DFT results

SSeZn₂ (space group R3m)
functional: MACE-MPA-0+D3(BJ) (machine-learned potential)
volume: 21.1 Å³/atom

MgSbS2Br (space group C2/m)
functional: HSE
calculated band gap E_g: 2.56 eV

In₅PSb₄ (space group I4̄)
functional: HSE
average electron effective mass: 0.03 mₑ

AuS2I (space group C2221)
functional: rev-vdW-DF2
remark: without LO-TO splitting
highest-frequency Γ mode without LO–TO splitting: 590 cm^-1

CN₂Nb₄Ta₂ (space group C2)
functional: HSE12s
D(E) averaged from about 0.2 eV below to about 0.2 eV above E_F: 0.266 states/eV per atom

copper(I) iodide (space group C2/m)
functional: PBEsol+D3(BJ)-ATM
volume: 26.9 Å³/atom
measured: CuI (F-43m): volume = 29.08 Å³/atom (diffraction)

AgLaPd₂Pt₂ (space group Imm2), using the SrPd₂Pt₂Ag cell parameters
functional: GGA-PBEsol
lowest q = 0 optical phonon frequency ν_opt (minus sign if imaginary): 59.98 cm^-1

Mo₃SSe₃Te₂ (space group Cm)
functional: rVV10
bulk modulus: 47 GPa

zinc metavanadate (space group Amm2), +2% (001) biaxial strain, out-of-plane dimension fixed
functional: r²SCAN
static dielectric constant ε_0: 16.7
measured: unstrained ZnV2O6 (C2/m): static permittivity = 14.6 (polycrystal, microwave dielectric measurement)

CdInLiSe₃ (space group Cm)
functional: MACE-MPA-0 (machine-learned potential)
remark: without LO-TO splitting
highest-frequency Γ mode without LO–TO splitting: 359 cm^-1

Ba₃Sr (space group P6̄m2)
functional: HISS
D(E) averaged from about 0.2 eV below to about 0.2 eV above E_F: 1.255 states/eV per atom

Ge₂MoTi₂Zr (space group P4mm)
functional: PET-OMat-S (machine-learned potential)
elastic tensor component C44: 60.24 GPa
Hill-averaged Poisson ratio: 0.323
isotropic aggregate V_P: 5.490 km s⁻¹
v_t (polycrystal): 2.809 km s⁻¹
Debye temperature derived from elastic moduli: 365.6 K

MoN₃Ta₂ (space group R32), under uniaxial strain of +2% in the [0001] direction
functional: HISS
remark: without LO-TO splitting
highest-frequency Γ mode without LO–TO splitting: 611 cm^-1

tantalum pentoxide (space group Pbam)
functional: HSE
calculated band gap E_g: 4.56 eV
measured: Ta2O5 (phase not stated): band gap = 4.0 eV (approximate)

IrRuSc₂ (space group P4/mmm)
functional: PBEsol+DMFT
largest long-lived d-shell local moment in the paramagnetic state: 0.033 Bohr magnetons
largest instantaneous d-shell magnetic moment: 1.420 Bohr magnetons
quasiparticle mass renormalisation: 1.040

W4Rh (space group I4/m)
functional: HSE
lowest q = 0 optical phonon frequency ν_opt (minus sign if imaginary): 110.9 cm^-1